DFT results

Crystal & Symmetry & System & Functional & Calculated band gap [eV] & observed \\
\hline
hexagonal AlMo$_2$VC$_2$ & P6$_3$/mmc, #194 & - & DFT-LDA & 0.0 & - \\
MgCd2O3 & P-3m1 & -1.5% biaxial strain in the (0001) plane & HSE & 2.1 & - \\
hexagonal Nb$_3$TaC$_2$N$_2$ & P$\bar{6}$m2, #187 & - & GGA-PBEsol & 0.0 & - \\
cubic magnesium peroxide & Pa$\bar{3}$, #205 & -3% strain applied along the [001] axis & DD-r²SCANH & 8.9 & MgO2 (Pa-3): optical gap = 4.41 eV (nanostructure, UV-Vis absorption) \\
As2Se3 & C2/m & -1.5% uniaxial strain along [100] & HISS & 1.2 & unstrained As2Se3 (amorphous): optical gap = 1.77 eV \\
rhombohedral RuLiF$_6$ & R$\bar{3}$, #148 & - & HSE & 3.6 & - \\
rhombohedral magnesium telluride & R$\bar{3}$m, #166 & +1% strain applied along the [11$\bar{2}$0] axis & HSE06+D3 & 2.8 & unstrained MgTe (phase not stated): band gap = 3.5 eV (approximate value) \\
orthorhombic Ni$_2$Mn$_3$ & Immm, #71 & - & HSE & 0.0 & - \\
hexagonal close-packed strontium & - & - & sX-LDA & 0.0 & Sr (phase not stated): band gap = 0 eV (metallic, no gap) \\
trigonal RuMn$_2$C$_6$As$_6$ & P$\bar{3}$1m, #162 & - & r²SCAN & 0.0 & - \\
La2AlGe & Amm2 & - & HSE & 0.0 & - \\
cubic CuMn$_3$ & Pm$\bar{3}$m, #221 & - & HISS & 0.0 & - \\
Cu4Ni & C2/m & - & rev-vdW-DF2 & 0.0 & Cu0.8Ni0.2 (alloy): band gap = 0 eV (metallic, no gap) \\
rhombohedral tungsten disulphide & - & -0.8% strain applied along the [1$\bar{1}$00] axis & rVV10 & 1.0 & unstrained WS2 (3R, R3m): optical gap = 2.07 eV \\
Li2AuBr & Fm-3m & - & HSE & 0.6 & - \\
CdHg2S3 & P1 & - & r²SCAN+D3(BJ) & 1.3 & - \\
rhombohedral BiFrBr$_6$ & R$\bar{3}$, #148 & - & PBE0-1/3+SOC & 2.5 & - \\
tetragonal Al$_2$Ga$_2$InAs$_5$ & I$\bar{4}$m2, #119 & -1.5% strain applied along the [110] axis & HSE & 1.4 & - \\
rhombohedral ZnNiPdLa & R3m, #160 & - & HSE & 0.0 & - \\
OSSb2Se & C2/m & - & r²SCAN+D3(BJ) & 1.3 & - \\
orthorhombic PtCaGe & Imm2, #44 & P = 4.5 GPa & HSE & 0.0 & - \\
trigonal W$_2$TaS$_2$Se$_4$ & P3m1, #156 & - & HSE & 0.0 & - \\
orthorhombic Bi$_4$YLa$_3$ & Cmmm, #65 & +4.5% [100]/[001] shear strain & HSE & 0.0 & - \\
monoclinic Au$_4$V & C2/m, #12 & - & PBEsol+SOC & 0.0 & - \\
hexagonal InCu & P6$_3$/mmc, #194 & - & r²SCAN+D3(BJ) & 0.0 & - \\
NiAs-type aluminium phosphide & P6$_3$/mmc, #194 & - & GGA-PBEsol & 0.0 & AlP (zincblende, F-43m): band gap = 2.45 eV (298 K, indirect) \\
triclinic Bi$_3$InSb$_4$O$_{12}$ & P1, #1 & - & GGA-PBEsol & 2.3 & - \\
Li2GeSe3 & Imm2 & - & r²SCAN+SOC & 0.9 & - \\
rhombohedral CdPb$_6$STe$_6$ & R3m, #160 & -1.5% isotropic strain within the (0001) plane & r²SCAN & 0.7 & - \\
rhombohedral In$_4$Au$_2$Ni & R$\bar{3}$m, #166 & - & MS1 & 0.0 & - \\
trigonal GaPd$_3$Mg$_2$ & P$\bar{3}$m1, #164 & fixed Mg$_2$Pd$_3$Sn cell & r²SCAN+SOC & 0.0 & - \\
hexagonal Cd$_4$SO$_3$ & P6$_3$mc, #186 & - & GGA-PBEsol & 0.0 & - \\